| Compound | Space group | Case | observed | Theory | Remark | Result |
|---|---|---|---|---|---|---|
| the aqueous cleavage of the Hf-O bond of Hf(OH)3-OHf(OH)3 (a cluster model of HfO2) by H2O2 (keeping its O-O bond) | - | 3 further explicit waters, etchant at 1 mol/L, a path on which the metal first binds the new group | - | PBE0-D3(BJ)/SMD//B3LYP-D4 | this method missed its lab check; includes the metal's uptake of water; the metal may hold too few waters; forms with a further bridge, which can be much lower, were left out | free energy of the pre-reaction complex with respect to the isolated reactants at 25 °C -46.6 kJ/mol; ΔG‡(TS1) vs. separated reactants (Hf–O formation, 25 °C) -29.5 kJ/mol; G(first intermediate) − G(separated reactants) at 25 °C (intermediate with the bond intact and a new non-water group on the metal) -56.6 kJ/mol; Gibbs free energy of the second transition state (H transfer) relative to the separated reactants at 25 °C -57.5 kJ/mol; G(INT2) − G(separated reactants) at 25 °C (bond intact, new non-aqua ligand on the metal) -62.8 kJ/mol; Gibbs energy ΔG at 25 °C of the third TS referenced to the separated reactants (Hf–O bond formation accompanied by 2 hydrogen transfers) -44.9 kJ/mol |
| amorphous Si36F8O68 representing fluorosilicate glass (SiOF) with 7 at.% F | - | reaction Si-F + HCl → Si-Cl + HF of one molecule with one Si-F bond, at one 1.57 Å bond picked as typical, with the attacked Si bonded to 1 F and 3 O, and the leaving F to 1 Si, before the molecule comes | - | r2SCAN+rVV10 | the glass is a bond-switching model | partial charge of the attacked silicon from Bader analysis 3.28 e; net Bader charge on the departing F -0.84 e |
| gaseous SiCpMe3 | - | name: (cyclopentadienyl)trimethylsilane | - | binary-encounter-Bethe (BEB) theory on Hartree-Fock orbitals with an ωB97M-V threshold | not checked against measurements | peak total electron-impact ionisation cross-section 22.8 Å²; electron energy at the ionization cross section maximum 72 eV |
| one Au atom on free-standing monolayer 1H-MoS2 with one S vacancy in the upper face | - | where it lands from above, in a periodic sheet of 80 atoms | - | r2SCAN+rVV10 | - | E_HOMO vs. vacuum level on the side with the atom -4.99 eV; lowest unoccupied molecular orbital (LUMO) energy with respect to the vacuum on the atom's side of the sheet -4.69 eV |
| RuAl | Pm-3m | randomly placed Al atoms on Ru sites, 6.1 per 100 lattice sites, or 12% of the Ru sites | - | r2SCAN on PBEsol geometries | - | estimated relative weight of Ru states in the Fermi-level PDOS 99 %; estimated relative weight of Al states in the Fermi-level PDOS 1 % |
| copper dialuminide | I4/mcm | N atoms dispersed at random in the lattice interstices, N_defects/N_sites = 6.2/100 | - | LDA on PBEsol geometries | - | density of states at the Fermi level 0.29 states/(eV atom) |
| otherwise H-covered Si(110) | - | reaction H2S(g) → SH* + H* (dissociative adsorption) at two bonded surface atoms (bare Si and bare Si), 1.25 nm² cell | - | HSE06-D3(BJ)//r2SCAN+rVV10 with a ωB97M-V cluster correction | not checked against measurements | adsorption energy prior to reaction, negative for binding -0.89 eV; reaction energy with the separated reactants as the zero of energy, to the product -2.81 eV |
| Cl-covered Ag(111) at a coverage of 13.9 Cl atoms/nm², starting from the clean surface | - | A = 0.86 nm² per surface cell | - | r2SCAN+rVV10 | a rebuilt layer, which a real surface needn't reach | mean net atomic charge (Bader) of added Cl with 3 Ag neighbours -0.55 e; d(Cl-Ag), mean for added Cl bonded to 3 Ag 2.588 Å |
| free-standing rock-salt (Fm-3m) AlN(100) slab with 5 cation layers | - | before adsorption | - | one-shot HSE06 on r2SCAN+rVV10 orbitals and geometries | this method missed its lab check; the k-mesh can miss a band edge | IE from the bulk valence band edge (two-face mean) 5.38 eV |
| Cl on O's site in a stack of amorphous HfO2 between W(110) electrodes with 6.2 more O per nm² | - | interface #1, 1.6 Å from the electrode's outermost atomic layer, first shell of 1 Hf and 2 W, 8.8×10¹³/cm² | - | DFT-PBEsol | one site in one model | Bader electron transfer from the defect to the electrode 0.58; Bader effective charge of the Cl atom (negative = electrons gained) -0.67 e |
| rock-salt titanium carbide | Fm-3m | - | a = 4.327 Å | DFT-PBEsol | - | cell parameter a 4.2931 Å |
| fcc-Cu(111)/Si/fcc-Cu(111) with an interfacial Si areal density of 3 nm⁻² | - | listed from the bottom up, close-packed rows parallel, the two leads twinned | - | DFT-PBEsol | the same calculation in r2SCAN missed its lab check; an idealized interface | work of separation for the easiest cleavage plane 3.07 J/m^2 |
| gaseous AlMeBr2 | - | name: dibromo(methyl)aluminium | - | binary-encounter-Bethe (BEB) theory on Hartree-Fock orbitals with an ωB97M-V threshold | not checked against measurements | peak total electron-impact ionisation cross-section 13.4 Å²; electron energy at the ionization cross section maximum 63 eV |
| amorphous-phase InGaZnO4 | - | Ga atom (bonded to 4 O; to 5 O without the defect; 3.77 Å from the defect) at an O vacancy holding one H (charge -1; as H on metal; the missing O was bonded to 1 In and 3 Zn; nearest metals In at 1.4 Å, Zn at 2.2 Å, Zn at 2.4 Å, Zn at 3.0 Å and In at 3.2 Å) | - | DFT-r2SCAN | such values missed their lab check; a learned potential made the glass; metals trap two of the electrons, and in HSE06 such forms are almost never as stable as charge +1; includes a lasting rearrangement of the glass | C_Q(⁷¹Ga) 27.4 MHz; electric-field-gradient (EFG) asymmetry η 0.22 |
| vitreous SiO2 | - | reaction Si-O + HF → Si-F + H-O of one molecule with one Si-O bond, at one typical 1.63 Å bond of the attacked SiO4 unit, leaving O shared by 2 Si with a bond angle of 128°, product-state values | - | r2SCAN+rVV10 | a learned potential made the glass | partial charge of the attacked silicon from Bader analysis 3.27 e; net Bader charge on the departing O -1.46 e; net Bader charge on the reacting molecule's F -0.86 e; AIM charge on the hydrogen atom being transferred 0.65 e |
| Al(CH3)2_ads + MoO2Cl2_ads → Al(CH3)2Cl_ads + MoO2Cl_ads over Mo(111) | - | - | - | rev-vdW-DF2 | this method puts whole depositions too far uphill | energy of reaction with all species adsorbed separately -0.56 eV |
| gaseous Si(iPr)Cl2 | - | name: dichloro(isopropyl)silicon | - | CCSD(T)//ωB97X-D3(BJ) | not checked against measurements | first vertical ionization energy 8.19 eV; adiabatic ionization energy (AIE) 7.10 eV; E(neutral) − E(anion) with both at the neutral equilibrium geometry 1.36 eV; vertical photodetachment energy of the anion 2.99 eV |
| TiN(111), with a full layer of NH in the places of the next N versus amorphous SiO2 with 4.1 OH per nm² | - | initial uptake of RuO4 with no inhibitor, partial pressure of the precursor: 10 Pa | - | transition-state theory on r2SCAN+rVV10 (no better than guessing on published processes) | this method missed its lab check on sticking probabilities; first steps on ideal surfaces, not a film's selectivity; one patch of a glass that a learned potential made; the limits are for a further step that takes 1 s or no time; the slab has a lower form; this approach missed its lab check on selectivity; uptake on NH-covered TiN may be too high | lower limit of log10 of the uptake rate on NH-covered TiN over that on SiO2 (150 °C) 11.3; lower limit of log10 of the uptake rate on NH-covered TiN over that on SiO2 (250 °C) 10.0; lower limit of log10 of the uptake rate on NH-covered TiN over that on SiO2 (350 °C) 9.1; upper limit of log10 of the uptake rate on NH-covered TiN over that on SiO2 (150 °C) 23.4; upper limit of log10 of the uptake rate on NH-covered TiN over that on SiO2 (250 °C) 22.0; upper limit of log10 of the uptake rate on NH-covered TiN over that on SiO2 (350 °C) 21.1 |
| gas-phase ion-pair formation e⁻ + InCl2(OEt) → InCl(OEt)⁺ + Cl⁻ + e⁻ | - | - | - | CCSD(T)//ωB97X-D3(BJ) | not checked against measurements | thermochemical threshold at 0 K 7.76 eV |
| Si-Si bond oxidation in an aqueous medium with HO2⁻ as the oxidant (silicon represented by a Si(SiH3)F2-SiH3 cluster) | - | extra explicit H2O: 3, etchant: 1 mol/L, reaction type: multistep oxidation | - | PBE0-D3(BJ)/SMD//B3LYP-D4 | this method missed its lab check | Gibbs energy of the fourth transition state relative to the separated reactants (Si-O forms, Si-Si breaks, O-O breaks and H transfer, 25 °C) -24.6 kJ/mol; Gibbs free energy of the product complex relative to the separated reactants at 25 °C -562.4 kJ/mol |
| Si0.5Ge0.5(100)-(2×1), with one H on each dimer atom | - | surface Ge atom (bonded to H and 2 Ge, and to Hf of the adsorbate; 0.2 Å above the adsorbate-free surface's top heavy atom) beside reacted Hf(OMe)4 (inserted into a surface Ge-Si bond), coverage 0.82 per nm² | - | r2SCAN ΔSCF on r2SCAN+rVV10 geometries | its lab check passed, but had no case like this; one random arrangement of the alloy; a 3p hole stands in for the 3d one; other products may be lower | Ge 3d5/2 core-level binding energy (CLBE, from the surface's pre-adsorption vacuum level, aligned to one measured peak) 33.24 eV; Ge 3d5/2 CLS relative to the substrate component -0.40 eV; initial-state part of BE(Ge 3d5/2) − BE(substrate Ge 3d5/2) -0.60 eV; final-state term of ΔEB(Ge 3d5/2) relative to the substrate peak 0.20 eV |
| amorphous In-Ga-Zn-O (In:Ga:Zn = 5:1:3) | - | O atom (bonded to 3 In and 1 Zn at 1.92 to 2.27 Å), no defects, quench #1 | - | HSE06 on r2SCAN geometries | such values missed their lab check; a learned potential made the glass; the sign means little, as η is near 1 | oxygen-17 quadrupolar coupling C_Q 1.57 MHz |
| gas-phase reaction Cu(NEtMe) → Cu(NHMe) + C2H4 | - | - | - | PBE0-D3(BJ) | not checked against measurements | ΔrH(298 K) 94.9 kJ/mol; entropy change of the reaction at 298 K and 1 bar 161 J/(mol K) |
| o-hafnium oxide | Pca2_1 | nitrogen dopant on an oxygen site (N_O), Wyckoff 4a site, coordinated by 3 Hf and 1 O, mean neighbour distance 2.21 Å | - | DD-RSH-CAM | a further charge may be stable; this method missed its lab check | lowest stable net charge -1 e |